compound, space group, case, experiment, method, result
MoSb2O6, #42, -, MoSb2O6 (P-1): volume = 14.05 Å³/atom (diffraction), r²SCAN, volume 14.5 Å³/atom
ZrBrCl4, P-1, -, -, r²SCAN, "m*_DOS,e 4.03 m0; lightest-direction m_e* (r2SCAN) 0.74 m0; heaviest principal electron mass 27.01 m0; splitting between the lowest and next conduction bands at the conduction band minimum 0.48 eV; hole DOS mass 15.67 m0; lowest hole effective mass in any crystal direction 12.58 m0"
AgSe, R-3m, -, -, HSE, theoretical electronic band gap 0.00 eV
BaGeO3, #2, "gap: HSE06, wavelength: 589, thickness: 500", -, "r2SCAN+rVV10 with independent particles and HSE06's gap, at 589 nm", real part of the refractive index at 589 nm (provided the direct gap exceeds the photon energy) 1.76; birefringence Δn at 589 nm for a photon energy below the direct gap 0.009
PoSe2, #164, -, -, r2SCAN+rVV10, D_calc 6.95 g/cm3; energy above the convex hull of competing phases -83 meV per atom; E_coh 2.75 eV per atom
BeMo2, #140, -, -, r²SCAN, D_calc 8.57 g/cm3; energy above the convex hull of competing phases 76 meV per atom; E_coh 5.11 eV per atom; total DOS at the Fermi energy 0.42 per eV per atom
InMg2Li2, #160, -, -, r²SCAN, "width of the energy window where the principal components of Re ε differ in sign 0.00 eV; C* (CIE L*C*h) 9; L* value 86; CIELAB red–green component 5; b* color value (+ yellow, − blue) -7; minimum plasma frequency over polarization directions 5.39 eV"
Bi8Pt5I3, #12, -, -, r2SCAN+rVV10, D_calc 11.02 g/cm3; energy above the convex hull of competing phases 28 meV per atom; E_coh 3.76 eV per atom; total DOS at the Fermi energy 0.24 per eV per atom
LaCaO2I, #63, temperature: 300, -, "PET-MAD, anharmonic (SCPH), on a structure that the potential relaxed and DFT didn't", "static frequency of the softest supercell mode at room temperature from SCPH with an MLIP 14 cm^-1; static ω of the softest cell-doubling phonon (T = 300 K, SCPH, ML potential) 22 cm^-1; static-limit frequency of the softest q = 0 optical phonon (if polar) at room temperature from SCPH with a machine-learned force field 43 cm^-1; σ^A(300 K) from SCPH using an ML potential 0.22; F_vib(300 K, SCPH, MLIP) -8.9 meV per atom; SCPH stabilisation temperature with a machine-learned force field 0.0 K"
rocksalt CuCl, -, -, "CuCl (γ, F-43m): electronic permittivity = 3.61 (298 K)", r²SCAN, optical permittivity ε_opt 5.87; lowest optical phonon frequency 40 cm^-1; highest Γ-point phonon frequency including LO–TO splitting 152 cm^-1; in-phase vibration frequency of Cu and its periodic replicas 56 cm^-1
Cu4KTe5, #71, -, -, r²SCAN, enthalpy of formation -0.27 eV per atom
HF4NO, #4, -, -, r2SCAN+rVV10, volume 12.2 Å³/atom
BaIr2P2, P3121, -, -, r²SCAN, D_calc 9.54 g/cm3; energy above the convex hull of competing phases 271 meV per atom; E_coh 5.35 eV per atom; total DOS at the Fermi energy 0.35 per eV per atom
B1 KCl, -, -, -, "the Bethe-Salpeter equation (on r2SCAN's bands, from G0W0's gap)", theoretical lowest dipole-allowed excitonic transition energy (using the G_0W_0 gap) 7.41 eV
Sn2CdMgP4, #82, -, -, r²SCAN, Pekar factor 1/ε_∞ − 1/ε_0 for hot-carrier cooling 0.0240
AgC2O2, C2/m, -, -, r²SCAN, enthalpy of formation -0.38 eV per atom
Th5CuPO9, #164, -, -, r²SCAN, total magnetic moment per atom 0.00 μ_B/atom
TiMoGeB2, P3m1, -, -, r²SCAN, volume 11.5 Å³/atom
KScS2O8, #12, -, -, r²SCAN, ε_s 7.4
SnNb3CsSb4, #191, -, -, r²SCAN, volume 30.8 Å³/atom
VLi3S4, #121, -, -, r²SCAN, volume 20.6 Å³/atom
rocksalt AgBr, -, -, "electron mass = 0.288 m_e (rocksalt, polaron mass, cyclotron resonance), hole mass = 1.11 m_e (weighted average)", r2SCAN+rVV10, "m*_DOS,e 0.22 m0; smallest principal value of the conduction-band effective mass tensor 0.22 m0; heaviest principal electron mass 0.22 m0; hole DOS mass 5.19 m0; lowest hole effective mass in any crystal direction 0.66 m0; m_h* along the heaviest direction 0.66 m0"
GaZn2NaO4, #121, -, -, r²SCAN, volume 12.2 Å³/atom
NbKB2O6, #9, -, -, r²SCAN, total magnetic moment per atom 0.00 μ_B/atom
FeSi-type ZrSb, -, -, -, r²SCAN, rms Fermi velocity 5.44 10⁵ m/s
CdAgTi6, #200, -, -, r²SCAN, D_calc 6.11 g/cm3; energy above the convex hull of competing phases 69 meV per atom; E_coh 3.98 eV per atom; total DOS at the Fermi energy 0.99 per eV per atom
PdCaH, #123, -, -, r²SCAN, total magnetic moment per atom 0.00 μ_B/atom
BiTlSe2, #166, -, -, r2SCAN+rVV10, lowest optical phonon frequency 44 cm^-1; highest Γ-point phonon frequency including LO–TO splitting 160 cm^-1; in-phase vibration frequency of Tl and its periodic replicas 45 cm^-1
CdNa2Te2, #72, -, -, r2SCAN+rVV10, volume 30.7 Å³/atom
RbTlWO4, C2/c, -, -, "r2SCAN, of the electrons alone, at long wavelengths", optical refractive index 1.787; birefringence 0.116
Li4CdP2, Pmm2, -, -, "r2SCAN+rVV10 with independent particles and r2SCAN+rVV10's gap, at long wavelengths", independent-particle birefringence Δn in the long-wavelength limit 0.052; n(0) (IPA) 2.92
Ir2Tc, #63, -, -, r²SCAN, total magnetic moment per atom 0.00 μ_B/atom